First-principles data

| compound | symmetry | case | lab value | functional | remark | result |
|---|---|---|---|---|---|---|
| orthorhombic NbVW2Ge4Si4 | Pmmm | superlattice, 1/1 stacking | - | PBE | - | density 8.645 g/cm^3; average nearest-neighbor distance ⟨dNN⟩ 2.649 Å; a 4.641 Å; unit cell dimension b 4.652 Å; lattice parameter c 8.136 Å; mean nearest-neighbour (NN) distance of vanadium for a coordination number of 10 2.666 Å |
| HfZrSiGeO8 | P2 | 2 + 2 superlattice | - | PBE | doubtful: it includes the strain energy of another functional's geometry | E_f -2.78 eV per atom |
| tetragonal Cs2Sn2IBr4Cl | P4/mmm | superlattice, 2/2 stacking | - | r2SCAN | - | directional harmonic mean hole mass ⟨1/mh*⟩⁻¹ 0.079 m0 |
| SnS2 | - | sheet | - | HSE06+D3(BJ) | - | ionisation energy 7.35 eV |
| tetragonal TiNbRu2 | P4/mmm | - | - | PBEsol | - | a 3.056 Å; lattice parameter c 6.310 Å; density 9.661 g/cm^3; average nearest-neighbor distance ⟨dNN⟩ 2.651 Å; mean nearest-neighbour (NN) distance of niobium for a coordination number of 14 2.883 Å |
| PtTe | - | two-dimensional crystal, parallel bilayer, Te-on-Te stacking | - | r2SCAN | - | E_vac − EF 4.76 eV |
| marcasite-type ruthenium diantimonide | - | - | volume 21.05 Å³/atom (diffraction) | PET-OMat-S (machine-learned potential) | - | average volume per atom 21.8 Å³ per atom |
| WSTe | - | two-dimensional crystal, bilayer, 180° twist, S on top of W | - | PBE | doubtful | E_vac − EF 3.05 eV |
| AsSbSe2Te | - | two-dimensional crystal, bilayer, parallel stacking, Se over As | - | PET-MAD-S 1.6+D3(BJ) (machine-learned potential) | - | interlayer binding energy Eb of the two sheets 0.344 J m-2 |
| cadmium chloride | - | two-dimensional crystal | - | PET-OMAD-S+D3(BJ) (machine-learned potential) | - | E_f -1.10 eV per atom |
| MoSeTe | - | sheet, two layers, parallel, Se over Te | - | PBE+D3(BJ) | doubtful | electron affinity χ 3.40 eV |
| Ti2CoCu | P4/nmm | - | - | PET-OMat-S (machine-learned potential) | - | GH 61.49 GPa; Young's modulus E in the Hill approximation 160.8 GPa; C11 202.4 GPa; C12 111.7 GPa; C13 109.3 GPa; C33 187.9 GPa |
| InAlO3 | - | two-dimensional crystal, bilayer, one layer rotated by 180°, O over deeper-lying O | - | HSE03 | doubtful: the step to a band edge, which was taken from another method's bands, may not hold here | calculated Eg 0.00 eV |
| hexagonal close-packed iridium | - | - | - | WC | - | electronic density of states near the Fermi level (within about 0.4 eV) 1.171 states/eV per atom |
| triclinic Li4TeSeO6 | P1 | superlattice, 1/1 stacking | - | LDA | doubtful | directional harmonic mean hole mass ⟨1/mh*⟩⁻¹ 2.493 m0 |
| delta-hafnium nitride | - | - | - | r2SCAN | - | electronic density of states near the Fermi level (within about 0.4 eV) 0.296 states/eV per atom |